[PBEsol] gadolinium orthoniobate (I4₁/amd, tetragonal), on the lattice of GdVO4: largest spin moment on one atom = 6.844 μB
[PBEsol] Y₂AgSi (Amm2, orthorhombic): density of states within about 0.2 eV of the Fermi level = 0.816 states/eV per atom, mean Fermi velocity = 2.489 10⁵ m/s, shear modulus (Hill average) = 41.63 GPa, Young's modulus (Hill average) = 106.3 GPa, Drude plasma energy (mean over directions) = 2.491 eV, resistivity times mean free path, ρλ (mean over directions) = 25.16 10⁻¹⁶ Ω m²
[LDA] Al3P2As (P3m1), at 2 GPa: calculated smallest direct gap = 2.380 eV
[PBEsol] Ti₂SiMoC₄ (P3m1, trigonal): density of states within about 0.2 eV of the Fermi level = 0.281 states/eV per atom, shear modulus (Hill average) = 57.60 GPa, Young's modulus (Hill average) = 157.5 GPa, elastic constant C11 = 299.3 GPa, elastic constant C12 = 142.6 GPa, elastic constant C13 = 138.1 GPa
[SevenNet-0 (machine-learned potential)] KLaTi2O6 (C2/m): lowest optical phonon at the zone centre (negative if imaginary) = 34.74 cm⁻¹
[PBEsol] GdIr2Ga2 (I4/mmm), +2% uniaxial strain along [001] (remark: without LO-TO splitting): highest zone-center phonon frequency = 260 cm⁻¹
[TM] cubic Ca2Sn (Fm-3m), +2% uniaxial strain along [001]: energy relative to the unstrained cell = 2.507 meV/atom, uniaxial stress, positive in tension = 1.268 GPa
[HSE06] LiInO2 (R-3m): calculated band gap = 4.01 eV [lab value: LiInO2 (tetragonal, I41/amd): band gap 4.0 eV (powder, UV-vis diffuse reflectance)]